Simulation summary

Task: estimate the r²SCAN result for KGdS2 (R-3m, #166).
Answer: volume 26.5 Å³/atom
Experimentally, it has a volume of 26.29 Å³/atom (293 K, diffraction).

Q: What does r²SCAN give for Zr5Sn3S (P6_3/mcm, #193)?
A: The volume is 21.1 Å³/atom.

Q: What does r2SCAN+rVV10 give for AsP (R3m)?
A: The magnetic moment is 0.00 μB/atom.

Q: What does r²SCAN give for a (102)-oriented ordered CuTe0.5S0.5 surface (P-4m2, #115)?
A: The surface energy is 0.43 J/m2.